First-principles data

We ran hybrid DFT (HSE06) on MgYCu2 (Fm-3m, no. 225) and found that its formation enthalpy is -0.20 eV atom⁻¹.

We ran DFT (PBEsol) on BeAg2SiSe4 (I-4, no. 82) and found that its electron effective mass m* is 0.14 mₑ.

We ran DFT (PBEsol) on Cs2K2NaLi3Te4 (Fmm2, no. 42) and found that its directionally averaged hole effective mass (harmonic mean) is 0.787 mₑ, its shear modulus (VRH average) is 8.81 GPa, its VRH-averaged elastic modulus E is 22.52 GPa, its frequency of the highest optical mode at Γ in the computed cell is 307.1 cm⁻¹, its ΔE_mix vs. P4mm CsKNa2Te2 and P4mm CsKLi2Te2 is 10.19 meV/atom and its Poisson's ratio νH in the Hill approximation is 0.279.

When Tl2PbBr2I2 (C2/m, no. 12) is calculated with hybrid DFT (HSE06), the volume is 40.7 A^3/atom.

We ran DFT (r2SCAN) on LuAl (Pm-3m) (+1.6% uniaxial strain along [001], other dimensions held) (remark: doubtful: the differences between the cells may be largely numerical noise or rounding) and found that its lowest optical-branch frequency at the BZ center (negative for an imaginary mode) is 224.3 cm⁻¹.

When ZnTeO4 (P2/c) (+1.2% biaxial strain in the (010) plane) is calculated with hybrid DFT (HSE06), the calculated direct band gap is 3.046 eV, the E_strained − E_unstrained is 2.711 meV/atom and the mean biaxial stress (tension positive) is 3.202 GPa.

When Y4CSeS2 (P2/m, no. 10) is calculated with DFT (r2SCAN), the volume is 20.9 A^3/atom.

When AuAs (Imma, no. 74) (in the unit cell of AuP) is calculated with PBEsol+D3(BJ), the near-Fermi-level density of states (DOS, window half-width ≈ 0.2 eV) is 0.046 states/eV per atom.

We ran DFT (r2SCAN) on FeBe3 (P4/mmm) (+0.8% uniaxial strain along [110]) (remark: not the ground state) and found that its near-Fermi-level density of states (DOS, window half-width ≈ 0.4 eV) is 0.339 states/eV per atom, its frequency of the highest optical mode at Γ in the computed cell is 615.7 cm⁻¹, its largest local spin magnetic moment μ_spin is 1.710 μ_B, its E_strained − E_unstrained is 0.394 meV/atom and its σ (uniaxial, tension positive) is 1.896 GPa.

In experiments on unstrained BN (hexagonal, P63/mmc), the exciton binding energy is 130 meV, or 0.13 eV. In experiments on unstrained BN (zinc blende, F-43m), the refractive index is 2.1 (300 K, infrared). When BN (Fmm2) (+2% biaxial strain in the (010) plane, other dimensions held) is calculated with HSE06+BSE, the binding energy Eb of the lowest-energy direct exciton is 0.710 eV, the EX (lowest bright state) is 4.921 eV and the refractive index at λ = 589 nm from the Bethe–Salpeter equation is 2.233.

When HfPt2S6 (R-3, no. 148) is calculated with r²SCAN+D3(BJ), the formation enthalpy is -0.90 eV atom⁻¹.

We ran DFT (r2SCAN) on In3BN2As2 (Cm, no. 8) (in the unit cell of Ga3BN2As2) and found that its lowest optical-branch frequency at the BZ center (negative for an imaginary mode) is -85.38 cm⁻¹.

We ran hybrid DFT (HSE06) on Ga5NP4 (I-4, no. 82) (in the unit cell of Al5NP4) and found that its calculated band gap Eg is 2.39 eV.

When ScGaN2 (R-3m, no. 166) is calculated with SCAN, the electron effective mass m* is 0.39 mₑ.

When Sr3CuAg2As3 (R32, no. 155) (-2% biaxial strain parallel to (10-10)) is calculated with PET-OMAD-S (machine-learned potential), the lowest optical-branch frequency at the BZ center (negative for an imaginary mode) is 61.02 cm⁻¹.

In the lab, unstrained ZnAl2Se4 (I-4) shows a density of 4.37 g/cm³ (direct experimental density, not x-ray). When ZnAl2Se4 (I-42m, no. 121) (+1% biaxial strain parallel to (110)) is calculated with hybrid DFT (HSE06), the cell length a is 5.471 Å, the lattice parameter c is 11.50 Å, the volumetric mass density is 4.200 g/cm3, the ⟨dNN⟩ is 2.424 Å, the shortest Zn nearest-neighbour distance is 2.479 Å and the distance from zinc to the furthest atom in its first coordination sphere is 2.481 Å.

When GeSi2 (P-3m1) (+1% biaxial strain in the (0001) plane, other dimensions held) is calculated with r²SCANh, the calculated direct band gap is 1.779 eV.

When MgCdGe2P3As (P1) is calculated with hybrid DFT (HSE06), the volume is 22.9 A^3/atom.

We ran PET-MAD-S 1.6 (machine-learned potential) on Sr3AsFBr2 (P4/mmm, no. 123) and found that its volume is 32.5 A^3/atom.

We ran HSE12s on Zr2Ti2AsSb (I4mm, no. 107) and found that its near-Fermi-level density of states (DOS, window half-width ≈ 0.2 eV) is 0.445 states/eV per atom.

We ran MACE-MPA-0+D3(BJ) (machine-learned potential) on Cs3Au2Br (Immm) and found that its lowest optical-branch frequency at the BZ center (negative for an imaginary mode) is 21.00 cm⁻¹.

When MgCdSSe (P3m1, no. 156) is calculated with PBEsol+D3, the volume is 24.7 A^3/atom.

In the lab, unstrained InAs (F-43m) shows a volume of 27.79 Å³/atom (diffraction). We ran hybrid DFT (HSE06) on rock-salt InAs (Fm-3m) (+2% biaxial strain in the (001) plane) and found that its volume is 23.6 A^3/atom.

We ran DFT (r2SCAN) on Mg2BeS3 (Cc, no. 9) (+3% shear deformation between [010] and [001]) and found that its ⟨dNN⟩ is 2.232 Å, its shortest S nearest-neighbour distance is 2.118 Å and its distance from sulfur to the furthest atom in its first coordination sphere is 2.190 Å.